- CdSiMoO6 (P312), neutral O vacancy, 27-atom cell: DFT (PBEsol) net spin magnetization integrated over the cell 2 μ_B, maximum local spin moment 0.698 μ_B
- 6H-cadmium diiodide (P3̄m1): PBE+D3(BJ) mean atomic volume 35.5 Å³ per atom [experiment: CdI2 (P3m1): volume 35.45 Å³/atom (diffraction)]
- Al₅Cd₂ (I4/mmm): PET-OMat-S (machine-learned potential) mean atomic volume 18.6 Å³ per atom
- Hg₂SSe (P3m1): PET-MAD-S 1.6 (machine-learned potential) bulk elastic modulus 50 GPa
- wurtzite aluminium arsenide (P6₃mc): DFT (PBEsol) low-frequency dielectric constant 11.5 [experiment: AlAs (zincblende, F-43m): static permittivity 10.1 (300 K)]
- Mn₃Sn(0001) surface (P6₃/mmc), 8.6 Å film: DFT (PBE) surface energy per unit area 1.51 J/m²
- TaVO4 (Cmmm), Cl substituting for O (next to 1 Ta and 2 V), 6.25% Cl: DFT (PBEsol) a 6.786 Å, b-axis lattice constant 6.627 Å, lattice parameter c 3.017 Å, mean dopant–neighbour distance over the 3 closest atoms 2.364 Å, relative change in volume per atom 4.028 %
- Cd₂F₆Sn(100) surface (I4/mmm), 7.9 Å film: DFT (PBE) average nearest-neighbor distance 2.283 Å, separation of the film's two opposite outermost atomic planes 5.909 Å, minimum atomic pair distance r_min 2.239 Å
- As₇In₈P (I4̄2m), neutral V_In defect (next to 3 As and 1 P), 32-atom cell, from the pure elements: SevenNet-l3i5 (machine-learned potential) E_f 1.89 eV
- rock-salt yttrium(III) nitride(110) surface, 3.4 Å film: PET-OMAD-S (machine-learned potential) surface energy per unit area 1.72 J/m²
- GeSSe₇Sn₃ (Pm), freestanding sheet, 2 layers: DFT-LDA IP 6.06 eV
- BiCa₂PSr, (110)-oriented film, about 9 Å thick (on the ordered crystal's own axes): DFT (PBE) a 6.142 Å, b-axis lattice constant 8.650 Å, average nearest-neighbor distance 2.928 Å, height difference Δz between the highest and lowest atoms 6.230 Å